{"formula": "α-germanium monosulfide", "case": "(100) surface plane", "xc": "r2SCAN+rVV10", "ionization energy calculated with the slab's functional [eV]": 4.96, "electron affinity (EA) from the exchange-correlation functional used for the slab [eV]": 3.68, "measured": "GeS (Pnma): electron affinity = 4.11 eV (photoemission ionisation energy minus band gap); GeS (orthorhombic (GeS-type, Pnma)): ionisation energy = 5.7 eV (photoemission)"}
{"formula": "BiCdO2I", "sg": "#38", "case": "(010) surface plane, against: water", "xc": "r2SCAN+rVV10", "ionization energy calculated with the slab's functional [eV]": 5.61, "electron affinity (EA) from the exchange-correlation functional used for the slab [eV]": 3.40}
{"formula": "AsClF4", "sg": "#44", "case": "(110) surface plane, against: InP", "xc": "r2SCAN+rVV10", "ionization energy calculated with the slab's functional [eV]": 9.36, "electron affinity (EA) from the exchange-correlation functional used for the slab [eV]": 4.90}
{"formula": "K6CuBiO2", "sg": "#12", "case": "(100) surface plane", "xc": "r2SCAN+rVV10", "ionization energy calculated with the slab's functional [eV]": 1.89, "electron affinity (EA) from the exchange-correlation functional used for the slab [eV]": 0.93}
{"formula": "HgCd2Cl6", "sg": "#2", "case": "(001) surface plane, against: Si", "xc": "r2SCAN+rVV10", "ionization energy calculated with the slab's functional [eV]": 7.99, "electron affinity (EA) from the exchange-correlation functional used for the slab [eV]": 4.78}
{"formula": "delafossite copper(I) aluminate", "sg": "#166", "case": "(01-12) surface plane", "xc": "r2SCAN+rVV10", "ionization energy calculated with the slab's functional [eV]": 5.05, "electron affinity (EA) from the exchange-correlation functional used for the slab [eV]": 2.80}
{"formula": "Tl2SnCl4F2", "sg": "#12", "case": "(011) surface plane, against: GaAs", "xc": "r2SCAN+rVV10", "ionization energy calculated with the slab's functional [eV]": 7.17, "electron affinity (EA) from the exchange-correlation functional used for the slab [eV]": 3.86}
{"formula": "Na2SnCl6", "sg": "R-3", "case": "(01-15) surface, against: GaAs", "xc": "r2SCAN+rVV10", "ionization energy calculated with the slab's functional [eV]": 7.90, "electron affinity (EA) from the exchange-correlation functional used for the slab [eV]": 4.28}
{"formula": "thorium nitride iodide (ThNI)", "sg": "#129", "case": "(001) surface plane", "xc": "r2SCAN+rVV10", "ionization energy calculated with the slab's functional [eV]": 6.18, "electron affinity (EA) from the exchange-correlation functional used for the slab [eV]": 3.14}
{"formula": "NaLi2Sb", "sg": "Fm-3m", "case": "(111) surface", "xc": "r2SCAN+rVV10", "ionization energy calculated with the slab's functional [eV]": 2.54, "electron affinity (EA) from the exchange-correlation functional used for the slab [eV]": 1.36}
{"formula": "RbNaO", "sg": "#129", "case": "(001) surface plane", "xc": "r2SCAN+rVV10", "ionization energy calculated with the slab's functional [eV]": 1.70, "electron affinity (EA) from the exchange-correlation functional used for the slab [eV]": -1.29}
{"formula": "RbNa2Bi", "sg": "#225", "case": "(111) surface plane", "xc": "r2SCAN+rVV10", "ionization energy calculated with the slab's functional [eV]": 1.91, "electron affinity (EA) from the exchange-correlation functional used for the slab [eV]": 1.34}